Simulation summary

GGA-PBE gives a neutral W-site vacancy (site 3 of 3) in W3MoS8 (space group Pmm2, No. 25) (24-site supercell, all Δμ = 0 relative to the elemental phases) (remark: doubtful: it includes the strain energy of another functional's geometry) a defect formation energy of 6.21 eV. GGA-PBE predicts that AgCrS2 (space group R3m, No. 160) has a volume of 18.5 Å³/atom. Experiment gives it a volume of 17.93 Å³/atom (4 K, diffraction). HSE06 hybrid DFT predicts that the Li2AgCl3 (010) surface (space group Immm, No. 71) (film 10.5 angstroms in thickness) has an electron affinity of 2.20 eV. GGA-PBEsol gives a substitutional Ag impurity at the Ti site (site 3 of 3) in Ti3Ta3Al2C4 (space group P3m1, No. 156) (8.33% Ag-doped) a density of states within about 0.4 eV of the Fermi level of 0.364 states/eV per atom. PW91 gives the fcc Co (111) surface (film 10.0 angstroms in thickness) a net moment of 1.66 μB/atom. r2SCAN meta-GGA gives the In2GaAlP4 (010) surface (space group Cm, No. 8) (film 8.0 angstroms in thickness) a surface energy of 0.80 J/m2. DFT-LDA predicts that a neutral Cu-on-Al antisite in Cu2AlSn (space group P-6m2, No. 187) (32-site supercell, all Δμ = 0 relative to the elemental phases) (remark: doubtful: it includes the strain energy of another functional's geometry) has a defect formation energy of 1.41 eV. r²SCAN0 predicts that RbGaS2 (space group C2/c) has a theoretical band gap of 5.19 eV. GGA-PBEsol predicts that Te substituting for Br (13-fold site) in Pb2CO3Br2 (space group P4/mbm) (1 in 8) (remark: doubtful: the moment doesn't fit the electron count, so bands are partly filled on this k-mesh) has a net spin moment of the cell of 0.795 μB and a largest spin moment on one atom of 0.271 μB. GGA-PBEsol predicts that a neutral Nb-site vacancy in Nb2AlC MAX phase (space group P63/mmc, No. 194) (32-atom supercell) has a density of states within about 0.4 eV of the Fermi level of 0.397 states/eV per atom. GGA-PBE predicts that F substituting for O (site 3 of 3) in Sn3GeO8 (space group Immm) (1 in 16) has a theoretical widest gap near the Fermi level of 0.384 eV and a theoretical gap between filled and empty levels of 0.000 eV. GGA-PBE gives the Mg3NP (100) surface (space group Pnma, No. 62) (film 11.8 angstroms in thickness) a theoretical band gap of 1.16 eV. GGA-PBEsol gives Ba4ZrTi3O12 (space group Im-3m, No. 229) a density of 6.225 g/cm³, a mean distance to the nearest neighbour of 2.152 Å, a lattice constant a of 8.046 Å, a mean distance from Ti to its 6 nearest neighbours of 1.990 Å and a mean distance from Zr to its 6 nearest neighbours of 2.077 Å. RPBE predicts that HfTiBN (space group R3m, No. 160) has a density of states within about 0.4 eV of the Fermi level of 0.247 states/eV per atom. r2SCAN meta-GGA gives SiGeCO6 (space group P2, No. 3) a mean electron mass of 0.62 m_e. r2SCAN meta-GGA gives ferruccite (NaBF4) (space group Cmcm, No. 63) a theoretical widest gap near the Fermi level of 8.966 eV and a theoretical gap between filled and empty levels of 8.966 eV.